Calculated properties

* CdI2-type hafnium(IV) selenide: LDA (VWN) calculated direct gap Eg,dir 1.316 eV [measured: smallest direct gap 2.02 eV (1T, reflectivity)]
* MoSi2 (moly disilicide), film, in (001) orientation,, about 8 Å thick, with Ge for the outermost Si: rev-vdW-DF2 calculated VBM–CBM gap 0.00 eV